[HSEsol] BaSO4 (Pnma): a-axis length = 8.807 Å, unit-cell edge length b = 5.411 Å, length of lattice vector c = 7.105 Å; vs experiment: a = 8.886, b = 5.455, c = 7.16 Å (single crystal, 300 K, single-crystal X-ray diffraction, on the paper's own axes)
[rVV10] Ti2GaN MAX phase: incompressibility = 155 GPa; vs experiment: bulk modulus = 189 GPa (powder, synchrotron XRD in a diamond anvil cell to 50 GPa)
[r2SCANh] Ba2BiInS5 (No. 36): calculated smallest direct gap = 2.84 eV
[vdW-DF2] Sr (Fm-3m): elastic stiffness c33 = 15.3 GPa, elastic stiffness c44 = 14.4 GPa, elastic stiffness c66 = 14.4 GPa; vs experiment: C44 = 9.9 GPa (from measured phonon spectra)